Relaxed structures from a DFT study of Rh on Ge's site in GeO2 (P3121)

They can include metastable forms and reference structures, such as a clean host or a free molecule. Learned potentials proposed many of the starting structures, and made any amorphous part.

A periodic cell (Ge23O48Rh, charge +3), relaxed in HSE06 with forces of up to 0.22 eV/Å left:
72
Lattice="-4.9875 -8.6387 0 -9.9751 0 0 0 0 -11.3487" pbc="T T T"
Ge -8.573 -6.272 -11.339
Ge -11.063 -1.928 -11.324
O -6.784 -0.375 -10.879
O -9.212 -4.731 -10.839
O -4.187 -4.718 -10.78
O -1.662 -0.382 -10.779
O -8.76 -7.351 -9.979
O -6.247 -2.969 -9.959
O -13.452 -7.198 -9.922
O -11.126 -2.942 -9.893
Ge -10.194 -4.333 -9.477
Ge -2.739 -0.01 -9.454
Ge -5.256 -4.331 -9.439
Rh -7.742 -0.106 -9.399
O -9.009 -1.096 -9.103
O -6.232 -5.689 -9.007
O -11.272 -5.643 -8.994
O -3.788 -1.313 -8.976
O -11.683 -8.249 -8.088
O -6.751 -8.241 -8.058
O -9.183 -4.135 -8.056
O -4.319 -3.91 -8.051
Ge -6.122 -6.696 -7.587
Ge -3.704 -2.357 -7.581
Ge -11.091 -6.539 -7.538
O -9.511 -6.954 -7.005
O -4.489 -6.923 -7.034
O -2.09 -2.614 -7.004
O -7.093 -2.815 -6.792
Ge -8.742 -3.271 -6.653
O -7.003 -5.945 -6.271
O -4.588 -1.639 -6.265
O -12.009 -5.997 -6.207
O -9.594 -1.865 -6.155
Ge -8.578 -6.305 -5.689
Ge -3.685 -6.221 -5.65
Ge -6.133 -1.96 -5.571
Ge -1.295 -1.898 -5.644
O -9.179 -4.584 -5.321
O -6.8 -0.402 -5.191
O -1.813 -0.326 -5.157
O -4.266 -4.672 -5.14
O -13.73 -7.26 -4.264
O -11.344 -2.99 -4.275
O -8.731 -7.205 -4.237
O -6.217 -2.956 -4.153
Ge -12.72 -8.588 -3.789
Ge -10.238 -4.21 -3.793
Ge -7.736 -8.566 -3.733
Ge -5.195 -4.292 -3.711
O -11.093 -5.652 -3.407
O -8.755 -1.256 -3.271
O -3.75 -1.266 -3.268
O -6.196 -5.624 -3.232
O -9.166 -3.868 -2.49
O -11.695 -8.191 -2.429
O -6.735 -8.215 -2.365
O -4.189 -3.887 -2.34
Ge -10.999 -6.669 -1.982
Ge -6.11 -6.681 -1.856
Ge -8.602 -2.322 -1.915
Ge -3.566 -2.324 -1.898
O -9.4 -6.922 -1.384
O -6.955 -2.58 -1.401
O -4.472 -6.996 -1.306
O -1.947 -2.589 -1.332
O -11.887 -5.939 -0.642
O -6.931 -6.001 -0.483
O -9.411 -1.722 -0.495
O -4.445 -1.656 -0.517
Ge -13.517 -6.136 -0.157
Ge -6.049 -2.041 -0.057

A periodic cell (Ge23O48Rh, charge +3, net moment 2 μB), relaxed in HSE06 with forces of up to 0.17 eV/Å left:
72
Lattice="-4.9875 -8.6387 0 -9.9751 0 0 0 0 -11.3487" pbc="T T T"
Ge -8.578 -6.274 -11.332
Ge -11.054 -1.943 -11.301
O -6.726 -0.426 -10.862
O -9.22 -4.738 -10.827
O -4.198 -4.608 -10.801
O -1.675 -0.401 -10.781
O -8.76 -7.357 -9.981
O -13.598 -7.182 -10.046
O -6.265 -2.982 -9.956
O -11.138 -2.965 -9.883
Rh -12.756 -8.626 -9.507
Ge -10.202 -4.352 -9.459
Ge -2.741 -0.016 -9.454
Ge -5.261 -4.313 -9.419
O -11.279 -5.669 -8.995
O -6.219 -5.688 -9.012
O -3.783 -1.321 -8.972
O -8.889 -1.114 -9.019
O -11.75 -8.234 -8.096
O -6.765 -8.238 -8.055
O -9.196 -4.162 -8.04
O -4.31 -3.907 -8.039
Ge -6.123 -6.7 -7.592
Ge -3.698 -2.35 -7.569
Ge -11.118 -6.572 -7.533
O -4.483 -6.904 -7.052
O -9.531 -6.977 -6.999
O -2.081 -2.606 -7.002
O -7.075 -2.853 -6.768
Ge -8.729 -3.289 -6.646
O -7.011 -5.961 -6.273
O -4.585 -1.635 -6.256
O -12.006 -5.99 -6.194
O -9.578 -1.883 -6.133
Ge -8.59 -6.322 -5.695
Ge -3.683 -6.221 -5.655
Ge -6.133 -1.96 -5.569
Ge -1.284 -1.9 -5.642
O -9.175 -4.594 -5.312
O -6.813 -0.408 -5.184
O -1.791 -0.324 -5.155
O -4.271 -4.675 -5.143
O -13.745 -7.267 -4.271
O -11.35 -3.001 -4.276
O -8.72 -7.215 -4.234
O -6.191 -2.933 -4.13
Ge -12.734 -8.591 -3.783
Ge -10.24 -4.216 -3.79
Ge -7.72 -8.572 -3.735
Ge -5.189 -4.287 -3.712
O -11.084 -5.668 -3.42
O -3.722 -1.278 -3.264
O -6.213 -5.604 -3.24
O -8.771 -1.249 -3.241
O -9.177 -3.867 -2.482
O -11.718 -8.185 -2.413
O -6.72 -8.21 -2.366
O -4.158 -3.91 -2.341
Ge -10.997 -6.669 -1.989
Ge -6.129 -6.661 -1.868
Ge -8.606 -2.327 -1.895
Ge -3.535 -2.34 -1.901
O -9.405 -6.927 -1.378
O -6.954 -2.61 -1.408
O -4.472 -6.918 -1.333
O -1.919 -2.606 -1.327
O -11.878 -5.905 -0.653
O -6.94 -5.993 -0.487
O -9.394 -1.729 -0.458
O -4.433 -1.684 -0.529
Ge -3.556 -5.985 -0.235
Ge -6.025 -2.102 -0.069

A periodic cell (Ge23O48Rh, charge -3, net moment 2 μB), relaxed in HSE06 with forces of up to 0.26 eV/Å left:
72
Lattice="-4.9875 -8.6387 0 -9.9751 0 0 0 0 -11.3487" pbc="T T T"
Ge -6.121 -1.786 -11.251
Ge -13.602 -6.341 -11.243
O -9.232 -4.655 -10.851
O -4.256 -4.739 -10.876
O -1.782 -0.357 -10.922
O -6.508 -0.245 -10.693
O -8.704 -7.264 -10.004
O -6.234 -3.004 -9.979
O -11.22 -2.937 -10.006
O -13.84 -7.361 -9.916
Ge -7.719 -8.607 -9.517
Ge -5.207 -4.3 -9.498
Ge -10.169 -4.205 -9.411
O -8.817 -1.571 -9.113
O -11.301 -5.424 -8.981
O -3.724 -1.284 -8.983
Rh -12.603 -8.54 -8.859
O -6.242 -5.584 -8.932
O -6.714 -8.219 -8.158
O -4.182 -3.893 -8.149
O -9.153 -3.982 -8.044
Ge -11.312 -6.799 -7.85
Ge -6.138 -6.68 -7.589
Ge -8.365 -2.403 -7.637
Ge -3.603 -2.35 -7.6
O -6.958 -1.065 -7.508
O -9.62 -6.959 -7.196
O -1.966 -2.579 -7.078
O -4.535 -6.936 -6.992
O -7.116 -3.25 -6.626
O -11.974 -6.033 -6.31
O -4.504 -1.755 -6.257
O -9.382 -1.73 -6.265
O -7.082 -6.176 -6.233
Ge -6.228 -1.923 -5.878
Ge -8.77 -6.341 -5.832
Ge -10.994 -1.952 -5.753
Ge -13.561 -6.243 -5.697
O -9.276 -4.817 -5.169
O -4.24 -4.714 -5.191
O -1.693 -0.435 -5.192
O -6.615 -0.374 -5.091
O -8.812 -7.408 -4.43
O -11.186 -3.001 -4.352
O -13.682 -7.3 -4.305
O -6.091 -2.792 -4.259
Ge -7.704 -8.615 -3.862
Ge -12.653 -8.616 -3.803
Ge -10.197 -4.315 -3.8
Ge -5.201 -4.187 -3.833
O -6.218 -5.496 -3.274
O -8.696 -1.287 -3.307
O -11.245 -5.577 -3.224
O -3.691 -1.26 -3.234
O -6.716 -8.102 -2.518
O -9.168 -3.868 -2.455
O -4.14 -3.885 -2.472
O -11.746 -8.183 -2.373
Ge -6.078 -6.595 -1.931
Ge -8.554 -2.324 -1.914
Ge -3.595 -2.349 -1.878
Ge -11.14 -6.65 -1.845
O -4.474 -6.879 -1.359
O -9.474 -6.846 -1.383
O -1.943 -2.566 -1.377
O -6.956 -2.519 -1.295
O -6.985 -5.971 -0.575
O -9.473 -1.599 -0.637
O -11.995 -5.988 -0.504
O -4.457 -1.746 -0.512
Ge -8.616 -6.184 -0.017
Ge -11.052 -1.888 -0.014

A periodic cell (Ge23O48Rh, net moment 3 μB), relaxed in HSE06 with forces of up to 0.14 eV/Å left:
72
Lattice="-4.9875 -8.6387 0 -9.9751 0 0 0 0 -11.3487" pbc="T T T"
O -6.472 -0.238 -10.89
O -9.239 -4.759 -10.831
O -4.278 -4.792 -10.831
O -1.735 -0.453 -10.843
O -13.968 -7.664 -10.403
O -8.711 -7.341 -9.985
O -11.296 -3.085 -9.994
O -6.233 -2.929 -10.011
Ge -10.239 -4.358 -9.46
Ge -5.264 -4.281 -9.488
Rh -7.682 -0.004 -9.462
Ge -2.699 -0.001 -9.468
O -6.3 -5.572 -8.958
O -3.71 -1.312 -8.954
O -11.204 -5.702 -8.916
O -8.95 -0.921 -8.43
O -11.393 -8.424 -8.085
O -6.72 -8.192 -8.094
O -4.257 -3.89 -8.122
O -9.227 -3.832 -8.148
Ge -10.996 -6.793 -7.564
Ge -6.108 -6.648 -7.598
Ge -3.614 -2.372 -7.583
Ge -8.681 -2.341 -7.45
O -4.435 -6.838 -7.158
O -9.343 -6.884 -7.06
O -7.01 -2.613 -7.054
O -1.986 -2.635 -7.031
O -11.904 -6.173 -6.21
O -6.903 -6.027 -6.173
O -4.482 -1.723 -6.22
O -9.476 -1.923 -5.966
Ge -13.568 -6.303 -5.73
Ge -8.546 -6.249 -5.653
Ge -6.122 -1.962 -5.704
Ge -1.187 -2.038 -5.601
O -4.182 -4.761 -5.185
O -1.773 -0.47 -5.153
O -6.761 -0.446 -5.152
O -9.219 -4.738 -5.134
O -13.78 -7.391 -4.387
O -8.739 -7.338 -4.308
O -6.223 -3.032 -4.337
O -11.336 -3.116 -4.247
Ge -10.21 -4.349 -3.752
Ge -5.212 -4.348 -3.84
Ge -7.767 -0.023 -3.793
Ge -2.76 -0.022 -3.796
O -6.317 -5.601 -3.354
O -11.22 -5.666 -3.253
O -3.772 -1.333 -3.286
O -8.802 -1.292 -3.213
O -4.236 -3.942 -2.451
O -11.774 -8.238 -2.417
O -6.762 -8.227 -2.429
O -9.194 -3.916 -2.404
Ge -6.172 -6.661 -1.982
Ge -11.131 -6.72 -1.874
Ge -8.603 -2.372 -1.862
Ge -3.584 -2.42 -1.94
O -4.493 -6.789 -1.59
O -9.488 -6.953 -1.365
O -1.941 -2.632 -1.414
O -6.944 -2.523 -1.376
O -6.986 -6.039 -0.573
O -12.01 -6.055 -0.523
O -4.388 -1.771 -0.543
O -9.445 -1.807 -0.445
Ge -3.709 -6.303 -0.12
Ge -8.613 -6.288 -0.015
Ge -11.117 -2.001 0
Ge -6.04 -1.865 -0.039

A periodic cell (Ge23O48Rh, charge +5), relaxed in DD-RSH-CAM with forces of up to 0.16 eV/Å left:
72
Lattice="-4.9875 -8.6387 0 -9.9751 0 0 0 0 -11.3487" pbc="T T T"
Ge -8.673 -6.303 -11.297
O -4.644 -4.246 -11.15
O -1.649 -0.504 -10.945
O -9.199 -4.772 -10.747
O -13.081 -7.933 -10.275
O -14.163 -7.298 -10.073
O -8.581 -7.35 -9.934
O -11 -2.936 -9.874
O -6.19 -2.767 -9.925
Ge -2.59 -0.045 -9.59
Ge -10.125 -4.323 -9.39
Ge -5.263 -4.128 -9.39
O -6.12 -5.542 -9.025
O -3.549 -1.307 -8.972
O -11.205 -5.592 -8.918
Rh -13.678 -8.287 -8.479
O -6.394 -8.183 -8.365
O -4.098 -3.876 -8.202
O -9.165 -1.112 -8.19
O -9.073 -4.103 -8.025
O -11.978 -8.073 -7.945
Ge -6.149 -6.627 -7.715
Ge -3.526 -2.344 -7.616
Ge -11.091 -6.569 -7.54
O -4.387 -6.951 -7.218
O -9.528 -7.002 -7.016
O -1.962 -2.638 -6.998
Ge -8.603 -3.4 -6.564
O -6.956 -3.007 -6.579
O -4.501 -1.707 -6.359
O -6.991 -6.101 -6.344
O -11.955 -5.93 -6.208
O -9.472 -2.041 -6.019
Ge -8.576 -6.407 -5.731
Ge -13.494 -6.339 -5.633
Ge -5.973 -1.989 -5.554
Ge -1.181 -2.038 -5.609
O -9.094 -4.717 -5.312
O -4.312 -4.909 -5.172
O -1.629 -0.437 -5.213
O -6.65 -0.484 -5.101
O -13.713 -7.529 -4.458
O -8.602 -7.328 -4.319
O -11.277 -3.154 -4.299
O -5.833 -2.874 -4.081
Ge -7.574 -8.631 -3.859
Ge -10.176 -4.358 -3.812
Ge -5.189 -4.4 -3.79
Ge -7.666 -0.086 -3.763
O -11.014 -5.79 -3.452
O -3.493 -1.392 -3.425
O -6.309 -5.553 -3.265
O -8.546 -1.464 -3.259
O -6.676 -8.214 -2.467
O -9.164 -3.99 -2.509
O -4.049 -3.998 -2.373
O -11.901 -8.11 -2.35
Ge -3.425 -2.273 -1.993
Ge -6.253 -6.655 -1.925
Ge -11.141 -6.636 -1.939
Ge -8.514 -2.513 -1.905
O -4.596 -6.611 -1.426
O -6.926 -2.969 -1.395
O -1.972 -2.747 -1.251
O -9.669 -6.976 -1.171
Ge -3.753 -5.205 -1.023
O -12.105 -5.633 -0.85
O -4.53 -1.681 -0.818
O -7.108 -6.051 -0.593
O -9.363 -1.86 -0.57
Ge -5.757 -2.694 -0.232
Ge -10.966 -2.038 0

A periodic cell (Ge23O48Rh, charge +5), relaxed in DD-RSH-CAM with forces of up to 0.31 eV/Å left:
72
Lattice="-4.9875 -8.6387 0 -9.9751 0 0 0 0 -11.3487" pbc="T T T"
Ge -8.638 -6.332 -11.268
Ge -10.922 -2.121 -11.306
O -4.625 -4.219 -11.133
O -12.078 -8.518 -10.932
O -1.506 -0.56 -10.848
O -9.248 -4.847 -10.693
O -13.029 -7.916 -10.622
O -8.424 -7.355 -9.891
O -11.101 -3.076 -9.873
O -6.181 -2.756 -9.907
Ge -2.482 -0.081 -9.54
Ge -10.233 -4.465 -9.361
Ge -5.272 -4.14 -9.397
O -6.132 -5.557 -9.046
O -8.907 -1.391 -8.967
O -11.282 -5.786 -8.924
O -3.505 -1.265 -8.893
O -6.249 -8.195 -8.29
O -4.139 -3.862 -8.182
Rh -14.141 -8.509 -8.032
O -9.221 -4.224 -7.973
O -12.156 -8.269 -7.841
Ge -6.189 -6.547 -7.66
Ge -3.602 -2.335 -7.564
Ge -11.242 -6.698 -7.493
O -4.568 -6.813 -7.001
O -9.678 -7.082 -6.937
O -2.069 -2.657 -6.892
Ge -8.708 -3.379 -6.606
O -7.059 -2.991 -6.6
O -7.185 -6.011 -6.41
O -4.625 -1.663 -6.37
O -12.069 -6.009 -6.174
O -9.551 -1.922 -6.234
Ge -8.718 -6.368 -5.729
Ge -3.664 -6.243 -5.561
Ge -1.206 -1.957 -5.605
Ge -6.103 -1.943 -5.579
O -9.183 -4.648 -5.312
O -6.846 -0.443 -5.195
O -1.673 -0.356 -5.225
O -4.285 -4.735 -5.076
O -13.8 -7.418 -4.342
O -8.647 -7.262 -4.296
O -11.184 -2.996 -4.234
O -5.942 -2.768 -4.071
Ge -7.61 -8.565 -3.853
Ge -10.157 -4.267 -3.768
Ge -7.729 -0.003 -3.762
Ge -5.233 -4.262 -3.737
O -10.988 -5.702 -3.426
O -3.495 -1.346 -3.403
O -6.323 -5.467 -3.262
O -8.582 -1.381 -3.202
O -6.708 -8.144 -2.465
O -9.077 -3.958 -2.506
O -11.813 -8.074 -2.423
O -4.078 -3.909 -2.329
Ge -3.391 -2.211 -1.959
Ge -11.106 -6.597 -1.941
Ge -6.254 -6.587 -1.941
Ge -8.464 -2.473 -1.884
O -4.598 -6.564 -1.448
O -6.85 -2.875 -1.406
O -1.923 -2.707 -1.27
O -9.667 -6.992 -1.126
Ge -3.745 -5.177 -1.019
O -12.089 -5.582 -0.881
O -4.455 -1.628 -0.737
O -7.11 -5.992 -0.604
O -9.311 -1.95 -0.494
Ge -5.717 -2.631 -0.2

A periodic cell (Ge23O48Rh, charge +4, net moment 1 μB), relaxed in DD-RSH-CAM with forces of up to 0.24 eV/Å left:
72
Lattice="-4.9875 -8.6387 0 -9.9751 0 0 0 0 -11.3487" pbc="T T T"
Ge -11.087 -1.961 -11.227
O -6.846 -0.349 -11.119
O -9.229 -4.763 -10.778
O -4.113 -4.626 -10.778
O -1.832 -0.468 -10.796
Rh -11.506 -7.269 -10.209
O -8.89 -7.395 -10.073
O -6.22 -2.939 -9.992
O -14.29 -7.904 -9.795
O -11.019 -2.925 -9.794
Ge -7.805 -8.629 -9.467
Ge -5.221 -4.257 -9.48
Ge -10.099 -4.289 -9.385
O -9.084 -0.319 -9.348
O -11.169 -5.662 -8.968
O -6.206 -5.574 -9.01
O -3.812 -1.266 -8.921
O -11.403 -8.107 -8.52
O -6.86 -8.091 -8.144
O -4.267 -3.861 -8.122
O -9.169 -4.205 -7.949
Ge -6.152 -6.619 -7.641
Ge -3.684 -2.343 -7.586
Ge -11.06 -6.641 -7.486
O -4.561 -6.872 -7.058
O -2.079 -2.58 -7.033
O -9.502 -6.957 -6.926
Ge -8.668 -3.371 -6.557
O -7.011 -3.073 -6.495
O -7.015 -5.987 -6.273
O -4.566 -1.72 -6.253
O -12.056 -6.137 -6.243
O -9.554 -1.998 -6.116
Ge -3.701 -6.353 -5.677
Ge -1.25 -1.977 -5.674
Ge -8.537 -6.37 -5.64
Ge -6.035 -2.062 -5.474
O -9.149 -4.677 -5.252
O -6.784 -0.562 -5.142
O -1.754 -0.434 -5.143
O -4.166 -4.831 -5.018
O -13.729 -7.422 -4.342
O -11.322 -3.083 -4.341
O -8.653 -7.329 -4.237
O -5.838 -2.905 -3.973
Ge -10.23 -4.263 -3.81
Ge -7.738 -0.064 -3.804
Ge -2.677 -0.039 -3.756
Ge -5.126 -4.416 -3.681
O -11.115 -5.665 -3.407
O -6.274 -5.57 -3.199
O -3.572 -1.416 -3.225
O -8.716 -1.346 -3.233
O -11.704 -8.213 -2.489
O -9.256 -3.892 -2.472
O -6.709 -8.237 -2.402
O -4.036 -4.093 -2.181
Ge -11.032 -6.713 -2.06
Ge -6.184 -6.703 -1.896
Ge -8.667 -2.383 -1.874
Ge -3.538 -2.348 -1.805
O -4.522 -6.723 -1.435
O -9.518 -6.907 -1.319
O -7.072 -2.696 -1.321
O -2.05 -2.77 -1.094
Ge -3.663 -5.382 -0.861
O -12.014 -6.056 -0.694
O -4.578 -1.7 -0.622
O -7 -6.072 -0.526
O -9.529 -1.745 -0.541
Ge -6.156 -2.019 -0.067
Ge -8.605 -6.255 -0.005

A periodic cell (Ge23O48Rh, charge +4, net moment 1 μB), relaxed in DD-RSH-CAM with forces of up to 0.36 eV/Å left:
72
Lattice="-4.9875 -8.6387 0 -9.9751 0 0 0 0 -11.3487" pbc="T T T"
Ge -11.094 -1.959 -11.23
O -6.862 -0.392 -10.997
O -9.208 -4.748 -10.786
O -4.107 -4.623 -10.772
O -1.846 -0.47 -10.8
Rh -11.481 -7.266 -10.206
O -8.901 -7.393 -10.08
O -6.216 -2.95 -10.002
O -11.023 -2.928 -9.802
O -14.151 -7.977 -9.719
Ge -7.814 -8.63 -9.466
Ge -5.217 -4.257 -9.475
Ge -10.081 -4.276 -9.392
O -9.016 -0.401 -9.258
O -11.131 -5.659 -8.992
O -6.197 -5.582 -9.02
O -3.813 -1.27 -8.917
O -11.529 -8.042 -8.563
O -6.857 -8.089 -8.153
O -4.273 -3.861 -8.112
O -9.131 -4.176 -7.973
Ge -6.15 -6.617 -7.644
Ge -3.684 -2.343 -7.579
Ge -11.085 -6.687 -7.514
O -4.561 -6.857 -7.053
O -2.074 -2.577 -7.038
O -9.52 -6.979 -6.941
Ge -8.664 -3.371 -6.552
O -7.008 -3.062 -6.491
O -12.041 -6.114 -6.257
O -7.033 -5.984 -6.288
O -4.555 -1.725 -6.236
O -9.55 -1.999 -6.105
Ge -8.556 -6.384 -5.664
Ge -3.682 -6.335 -5.686
Ge -1.247 -1.977 -5.675
Ge -6.031 -2.057 -5.467
O -9.16 -4.684 -5.268
O -6.763 -0.551 -5.123
O -1.754 -0.433 -5.15
O -4.158 -4.819 -5.016
O -13.717 -7.407 -4.351
O -11.326 -3.083 -4.341
O -8.66 -7.329 -4.248
O -5.857 -2.913 -3.969
Ge -10.23 -4.262 -3.819
Ge -7.744 -0.057 -3.804
Ge -2.687 -0.042 -3.769
Ge -5.132 -4.419 -3.687
O -11.12 -5.662 -3.404
O -6.272 -5.582 -3.206
O -3.577 -1.424 -3.24
O -8.738 -1.329 -3.242
O -11.733 -8.206 -2.466
O -9.239 -3.889 -2.492
O -6.729 -8.244 -2.405
O -4.045 -4.094 -2.18
Ge -11.049 -6.706 -2.056
Ge -6.184 -6.714 -1.905
Ge -8.676 -2.372 -1.886
Ge -3.537 -2.344 -1.813
O -4.524 -6.725 -1.434
O -9.549 -6.904 -1.288
O -7.072 -2.647 -1.339
O -2.052 -2.774 -1.103
Ge -3.678 -5.374 -0.863
O -12.029 -6.054 -0.683
O -9.54 -1.743 -0.551
O -4.572 -1.699 -0.625
O -6.995 -6.083 -0.532
Ge -6.149 -2.019 -0.069
Ge -8.596 -6.245 -0.005

A periodic cell (Ge23O48Rh, charge +3, net moment 2 μB), relaxed in DD-RSH-CAM with forces of up to 0.56 eV/Å left:
72
Lattice="-4.9875 -8.6387 0 -9.9751 0 0 0 0 -11.3487" pbc="T T T"
Ge -8.595 -6.291 -11.326
Ge -11.051 -1.978 -11.302
O -6.756 -0.435 -10.974
O -9.221 -4.796 -10.765
O -4.166 -4.693 -10.732
O -1.651 -0.465 -10.737
O -8.719 -7.399 -10.023
O -13.512 -7.336 -10.05
O -6.202 -2.929 -10.004
O -11.126 -3.021 -9.928
Ge -2.71 -0.015 -9.456
Ge -10.21 -4.372 -9.441
Ge -5.253 -4.272 -9.435
Rh -7.55 -0.18 -9.439
O -11.265 -5.669 -8.965
O -6.203 -5.617 -8.993
O -9.012 -0.978 -9.038
O -3.743 -1.28 -8.934
O -11.627 -8.225 -8.093
O -6.757 -8.158 -8.097
O -4.332 -3.834 -8.074
O -9.245 -4.105 -8.031
Ge -6.138 -6.642 -7.607
Ge -3.717 -2.317 -7.565
Ge -11.139 -6.573 -7.524
O -9.57 -6.911 -6.959
O -4.535 -6.843 -7.033
O -2.138 -2.568 -6.961
O -7.138 -2.861 -6.708
Ge -8.767 -3.32 -6.607
O -7.062 -5.951 -6.315
O -4.659 -1.65 -6.298
O -12.057 -6.006 -6.225
O -9.624 -1.942 -6.109
Ge -8.596 -6.321 -5.689
Ge -3.699 -6.226 -5.659
Ge -6.157 -1.984 -5.56
Ge -1.302 -1.926 -5.622
O -9.174 -4.611 -5.298
O -6.844 -0.466 -5.163
O -4.278 -4.714 -5.109
O -1.791 -0.372 -5.121
O -13.722 -7.289 -4.314
O -8.669 -7.23 -4.26
O -11.341 -3.04 -4.295
O -6.117 -2.93 -4.133
Ge -12.734 -8.588 -3.793
Ge -10.224 -4.213 -3.793
Ge -7.702 -8.572 -3.734
Ge -5.161 -4.283 -3.7
O -11.015 -5.66 -3.405
O -6.181 -5.56 -3.19
O -3.666 -1.27 -3.242
O -8.742 -1.214 -3.199
O -11.718 -8.136 -2.472
O -9.169 -3.815 -2.527
O -6.726 -8.154 -2.396
O -4.129 -3.893 -2.362
Ge -11.002 -6.662 -2.002
Ge -6.151 -6.639 -1.862
Ge -8.601 -2.314 -1.897
Ge -3.519 -2.341 -1.909
O -6.978 -2.595 -1.398
O -9.45 -6.902 -1.345
O -4.53 -6.902 -1.28
O -1.934 -2.586 -1.313
O -11.919 -5.917 -0.707
O -4.437 -1.721 -0.576
O -6.988 -6.016 -0.507
O -9.424 -1.782 -0.485
Ge -3.557 -5.994 -0.257
Ge -6.029 -2.04 -0.114

A periodic cell (Ge23O48Rh, charge +1), relaxed in DD-RSH-CAM with forces of up to 0.11 eV/Å left:
72
Lattice="-4.9875 -8.6387 0 -9.9751 0 0 0 0 -11.3487" pbc="T T T"
Ge -13.536 -6.387 -11.304
O -6.83 -0.545 -10.967
O -9.232 -4.804 -10.831
O -1.711 -0.441 -10.794
O -4.193 -4.899 -10.728
O -8.72 -7.384 -10.033
O -6.161 -3.053 -10.034
O -11.194 -3.019 -10.021
O -13.608 -7.458 -9.911
Ge -7.697 -8.638 -9.462
Ge -10.211 -4.321 -9.518
Ge -5.192 -4.363 -9.44
Rh -7.529 -0.202 -9.381
O -11.232 -5.573 -8.924
O -6.226 -5.606 -8.886
O -3.712 -1.29 -8.936
O -8.885 -1.144 -8.746
O -9.22 -3.866 -8.177
O -11.473 -8.202 -8.127
O -6.769 -8.172 -8.093
O -4.251 -3.857 -8.102
Ge -3.64 -2.345 -7.579
Ge -6.137 -6.679 -7.542
Ge -11.065 -6.564 -7.545
Ge -8.691 -2.414 -7.481
O -7.03 -2.483 -7.092
O -4.526 -6.922 -7.003
O -9.469 -6.814 -7.021
O -2.043 -2.573 -7
O -4.544 -1.714 -6.26
O -12.018 -6.092 -6.225
O -6.993 -6.025 -6.199
O -9.544 -1.823 -6.14
Ge -3.655 -6.3 -5.658
Ge -6.135 -1.966 -5.694
Ge -8.599 -6.234 -5.648
Ge -1.206 -1.973 -5.625
O -4.229 -4.778 -5.133
O -9.264 -4.738 -5.135
O -6.782 -0.477 -5.149
O -1.745 -0.433 -5.117
O -6.233 -3.074 -4.388
O -13.692 -7.356 -4.308
O -8.702 -7.313 -4.32
O -11.282 -3.054 -4.295
Ge -7.691 -8.584 -3.773
Ge -10.239 -4.315 -3.776
Ge -5.201 -4.314 -3.794
Ge -7.709 -0.008 -3.778
O -3.702 -1.24 -3.257
O -11.211 -5.614 -3.226
O -6.153 -5.604 -3.197
O -8.719 -1.269 -3.209
O -11.68 -8.209 -2.462
O -4.228 -3.822 -2.466
O -6.716 -8.162 -2.426
O -9.251 -3.864 -2.449
Ge -11.077 -6.704 -1.907
Ge -6.078 -6.676 -1.855
Ge -8.626 -2.372 -1.902
Ge -3.577 -2.33 -1.944
O -9.463 -6.921 -1.372
O -6.998 -2.66 -1.411
O -1.982 -2.551 -1.367
O -4.49 -6.977 -1.271
O -4.485 -1.747 -0.589
O -11.942 -6.148 -0.52
O -6.98 -6.054 -0.528
O -9.457 -1.782 -0.513
Ge -6.073 -2.092 -0.102
Ge -8.597 -6.307 -0.022
Ge -11.093 -1.943 -0.013

A periodic cell (Ge23O48Rh, net moment 1 μB), relaxed in DD-RSH-CAM with forces of up to 0.15 eV/Å left:
72
Lattice="-4.9875 -8.6387 0 -9.9751 0 0 0 0 -11.3487" pbc="T T T"
Ge -13.566 -6.372 -11.293
Ge -11.006 -2 -11.323
O -6.597 -0.374 -11.117
O -9.218 -4.831 -10.774
O -1.63 -0.489 -10.783
O -4.255 -4.881 -10.748
O -8.695 -7.441 -10.097
O -6.135 -2.922 -10.079
O -13.643 -7.46 -9.957
O -11.202 -3.105 -10.022
Rh -7.646 -0.33 -9.563
Ge -10.229 -4.399 -9.454
Ge -5.242 -4.284 -9.478
Ge -2.675 -0.025 -9.496
O -11.255 -5.686 -8.961
O -3.656 -1.322 -8.961
O -6.312 -5.499 -8.908
O -9.001 -1.21 -8.638
O -11.592 -8.378 -8.179
O -6.796 -8.116 -8.128
O -9.294 -3.937 -8.084
O -4.281 -3.84 -8.124
Ge -11.163 -6.783 -7.641
Ge -6.218 -6.601 -7.585
Ge -3.655 -2.34 -7.581
Ge -8.745 -2.437 -7.452
O -9.559 -6.919 -7.048
O -4.622 -6.853 -7.029
O -7.086 -2.628 -7.028
O -2.078 -2.58 -6.954
O -12.061 -6.202 -6.302
O -4.591 -1.688 -6.298
O -7.112 -6.001 -6.246
O -9.544 -1.927 -6.026
Ge -8.717 -6.259 -5.706
Ge -3.685 -6.311 -5.708
Ge -6.175 -1.983 -5.717
Ge -1.222 -1.984 -5.588
O -4.199 -4.771 -5.161
O -6.845 -0.503 -5.172
O -9.347 -4.766 -5.141
O -1.738 -0.416 -5.132
O -8.751 -7.332 -4.359
O -6.161 -3.03 -4.353
O -13.746 -7.365 -4.349
O -11.319 -3.035 -4.231
Ge -12.73 -8.633 -3.8
Ge -7.7 -8.561 -3.804
Ge -10.24 -4.288 -3.75
Ge -5.135 -4.288 -3.802
O -3.64 -1.26 -3.269
O -11.226 -5.565 -3.191
O -6.122 -5.551 -3.205
O -8.737 -1.226 -3.144
O -11.676 -8.166 -2.528
O -6.738 -8.106 -2.461
O -9.187 -3.839 -2.465
O -4.096 -3.849 -2.505
Ge -3.443 -2.361 -1.971
Ge -11.113 -6.681 -1.894
Ge -6.076 -6.638 -1.879
Ge -8.54 -2.365 -1.875
O -9.489 -6.888 -1.385
O -6.893 -2.619 -1.446
O -1.837 -2.546 -1.4
O -4.498 -6.95 -1.295
O -6.996 -6.032 -0.558
O -4.331 -1.804 -0.605
O -11.989 -6.079 -0.544
O -9.345 -1.833 -0.43
Ge -5.97 -1.938 -0.16
Ge -8.604 -6.31 -0.033
